Compound, Space group, Method, Average volume per atom [Å³/atom], experimental value
CrB-type vanadium monoboride, -, r²SCAN+rVV10, 9, "volume = 9.16 Å³/atom (295 K, diffraction)"
CrAu4, I4/m, r2SCAN, 17, -
ZnAlAsS, R3m, r2SCAN, 21, -
Ta8Sn, I4/mmm, r2SCAN, 18, -
rocksalt vanadium(IV) carbide, Fm-3m, r2SCAN, 9, volume = 9.14 Å³/atom (diffraction)
VCo4Ga3, I4/mmm, r2SCAN, 12, -
HfTa2Se6, C2/m, r²SCAN+rVV10, 23, -
FeCo3Al2, P4/mmm, r2SCAN, 11, -
CaNi4O8, R-3m, r²SCAN+U, 12, -
AuTl2, I4/mcm, r2SCAN, 26, volume = 24.60 Å³/atom (diffraction)
Ti2NbAl5, I4/mmm, r2SCAN, 16, -
B2 FeCo, Pm-3m, r2SCAN, 11, volume = 11.66 Å³/atom (diffraction)